Cd3Zn2STe4 [R3m] / PET-OMAD-S (machine-learned potential) / elastic stiffness c44: 15.27 GPa / Voigt-Reuss-Hill Poisson ratio ν_VRH: 0.347 / aggregate compressional wave velocity VP: 3.421 km s⁻¹ / polycrystalline transverse sound velocity: 1.658 km s⁻¹ / elastic Debye temperature θD: 178.8 K
Co4PtAl5 [P4/mmm, #123], +1.6% isotropic strain within the (001) plane / r2SCAN / average volume per atom: 12.1 Å^3/atom
AgCu2AsSe4 [P-42m] / PET-OMAD-S (machine-learned potential) / ΔEf: 0.01 eV/atom
PdNi [Cmcm], spins alternating (001) planes / mBEEF / N(E) within ~0.4 eV of EF: 0.826 states/eV per atom / highest spin moment of any atom: 1.154 μ_B
SnZn4Te5 [R-3m, #166] / PET-OMAD-S (machine-learned potential) / ΔEf: -0.19 eV/atom
C12H14Cl2N2O8 [P-1, #2], 3 GPa / HSE06+D3 / average volume per atom: 8.8 Å^3/atom [measured: C12H14Cl2N2O8 (P-1) at ambient pressure: volume = 10.17 Å³/atom (120 K, diffraction)]
CoNiAgSb4 [C2/m, #12], +0.5% isotropic strain within the (010) plane / PBEsol / average volume per atom: 20.1 Å^3/atom
Ta2Mn3Al [Cmmm, #65], -2.4% isotropic strain within the (001) plane / PBEsol / a-axis length: 4.090 Å / b-axis length: 12.33 Å / unit cell dimension c: 3.093 Å / ρ_calc: 11.79 g cm⁻³ / average nearest-neighbour interatomic distance: 2.539 Å / shortest Al–neighbor distance in the first coordination shell: 2.564 Å